According to DFT-PBE, CsBaPt₄ (space group F4̄3m) has a cell volume per atom of 21.9 A^3/atom. According to r2SCAN+rVV10, LaHfRh₂ (space group Cmcm) has a cell volume per atom of 20.3 A^3/atom. At the r2SCAN+rVV10 level, SbIO6 (space group P312) shows a cell volume per atom of 14.3 A^3/atom. Experiment gives AlOCl (Pmmn) a volume of 16.71 Å³/atom (diffraction). According to DFT-r2SCAN, AlOCl (aluminum oxide chloride) (space group Pmmn) has a cell volume per atom of 15.3 A^3/atom. At the DFT-r2SCAN level, TlZn₂₆S₂₆F (space group P1) shows a cell volume per atom of 19.7 A^3/atom. At the DFT-r2SCAN level, Pd₅B (space group Cmcm) shows a cell volume per atom of 13.6 A^3/atom. At the DFT-r2SCAN level, ordered Mg₀.₅Zn₀.₅ (space group Fd3̄m) (NM calculation) shows a cell volume per atom of 17.2 A^3/atom. According to DFT-r2SCAN, Li₂MgO₂ (space group P3̄m1) has a cell volume per atom of 8.4 A^3/atom. At the DFT-r2SCAN level, CaHf₃Pd₂ (space group P4/mmm) (NM calculation) shows a cell volume per atom of 20.9 A^3/atom. At the DFT-r2SCAN level, LiLaTi₂O₆ (space group Cmcm) shows a cell volume per atom of 11.4 A^3/atom. In the lab, LaAlGe (I41md) shows a volume of 23.23 Å³/atom (diffraction). At the DFT-r2SCAN level, LaAlGe (lanthanum aluminum germanide) (space group I4₁md) shows a cell volume per atom of 23.5 A^3/atom. At the BEEF-vdW level, Cs₃BiV₂O₈ (space group P3̄m1) shows a cell volume per atom of 20.9 A^3/atom. At the DFT-PBEsol level, CdZnSiS₄ (space group I4̄) shows a cell volume per atom of 21.0 A^3/atom. At the DFT-r2SCAN level, ScNiC₂ (space group P4/nmm) shows a cell volume per atom of 10.2 A^3/atom. At the DFT-r2SCAN level, La2MnRuGa2 (space group P-4m2) shows a cell volume per atom of 22.7 A^3/atom. At the DFT-r2SCAN level, CuTaTc₂S₄ (space group P1̄) shows a cell volume per atom of 17.1 A^3/atom. Experimentally, Ag2SeO4 (Fddd) has a volume of 14.60 Å³/atom (diffraction). At the DFT-r2SCAN level, Ag₂SeO₄ (silver selenate) (space group Fd3̄m) shows a cell volume per atom of 13.6 A^3/atom. According to r2SCAN+rVV10, PbBi₂O₆ (space group P312) has a cell volume per atom of 14.8 A^3/atom. According to DFT-r2SCAN, BaAuGa3 (space group I4mm) has a cell volume per atom of 22.6 A^3/atom. At the DFT-r2SCAN level, Sc3Sn7 (space group Cmmm) shows a cell volume per atom of 23.7 A^3/atom. As measured, HfSiO4 (I41/amd) has a volume of 10.73 Å³/atom (diffraction). At the DFT-r2SCAN level, scheelite-type hafnium orthosilicate shows a cell volume per atom of 9.7 A^3/atom. According to DFT-r2SCAN, AcPd₂B (space group Cmcm) has a cell volume per atom of 20.8 A^3/atom. As measured, Cu2MnAl (Fm-3m) has a volume of 13.17 Å³/atom (diffraction). At the DFT-r2SCAN level, L21 Cu₂MnAl shows a cell volume per atom of 12.9 A^3/atom. At the r2SCAN+rVV10 level, PbSnO₄ (space group P2/c) shows a cell volume per atom of 12.7 A^3/atom. At the DFT-r2SCAN level, Ta5B12 (space group R-3m) (no spin) shows a cell volume per atom of 9.4 A^3/atom. At the DFT-r2SCAN level, LiLu₂Ir (space group Fm3̄m) shows a cell volume per atom of 19.3 A^3/atom. At the DFT-r2SCAN level, BaGaSnF7 (space group P-1) shows a cell volume per atom of 15.1 A^3/atom. Measurements on CuInTe2 (I-42d) find a volume of 29.33 Å³/atom (diffraction). At the r2SCAN+rVV10 level, CuInTe₂ (copper indium telluride) (space group I4̄2d) shows a cell volume per atom of 29.8 A^3/atom. Experiment gives LiMgVO4 (Cmcm) a volume of 10.80 Å³/atom (293 K, diffraction). At the r2SCAN+rVV10 level, LiMgVO₄ (space group Cmcm) shows a cell volume per atom of 10.6 A^3/atom. At the r2SCAN+rVV10 level, BaYb₄Si₅ (space group Cmcm) (NM calculation) shows a cell volume per atom of 24.8 A^3/atom. According to DFT-r2SCAN, LaTa₆Ru₃ (space group P4/mmm) has a cell volume per atom of 17.9 A^3/atom. According to DFT-r2SCAN, Ba₂ZnF₆ (space group I4/mmm) has a cell volume per atom of 15.1 A^3/atom.